First-principles data

[HSE06] Ga12 Mn1 in Im-3: calculated energy band gap = 0.00 eV
[HSE06] Al1 As1 P1 Tl1 in P3m1, on the lattice of InAlPAs: calculated energy band gap = 0.66 eV
[HSE06] YSF (yttrium sulfofluoride) in Pnma, -1% biaxial strain in the (001) plane: calculated energy band gap = 4.13 eV
[HSE06] O5 Ta1 V1 in P-1: calculated energy band gap = 3.27 eV
[HSE06] La1 Li3 Sb2 in P-3m1, on the lattice of Li3LaBi2: calculated energy band gap = 0.51 eV
[rVV10] CdI2-type VI2 in P-3m1, +3% uniaxial strain along [1-100]: calculated energy band gap = 1.03 eV
[HSE06] Ag1 Al1 S4 Sn1 in I-4: calculated energy band gap = 2.75 eV
[HSE06+D3(BJ)] 2H-tungsten(IV) selenide: calculated energy band gap = 1.49 eV [observed: band gap 1.2 eV (indirect)]
[LDA] Mg1 Nb1 Ni2 in P4/mmm: calculated energy band gap = 0.00 eV
[HSE06] Be2 P2 Sr1 in I4/mmm: calculated energy band gap = 1.31 eV
[B3LYP] ordered Mg0.5Zn0.5KH2F in I4/mmm: calculated energy band gap = 2.46 eV
[HSE06] ordered Hg0.5Zn0.5S0.5Se0.5 in P63mc: calculated energy band gap = 1.20 eV
[HSE06] GeSi3 in I-42d, +1.5% uniaxial strain along [100]: calculated energy band gap = 1.00 eV
[vdW-DF-cx] CaIn2S4 (calcium indium sulfide) in Cccm, on the lattice of CaGa2S4: calculated energy band gap = 2.28 eV [observed: unstrained CaIn2S4 (Fd-3m): band gap 1.98 eV]
[HISS+SOC] Al1 Pt1 Sc1 in P-62m, on the lattice of ScPtGa: calculated energy band gap = 0.00 eV
[MS1] β-divanadium pentoxide in P21/m, +2.4% uniaxial strain along [100]: calculated energy band gap = 1.93 eV [observed: unstrained V2O5 (orthorhombic Pmmn): optical gap 2.08 eV (powder, 300 K, UV-vis diffuse reflectance)]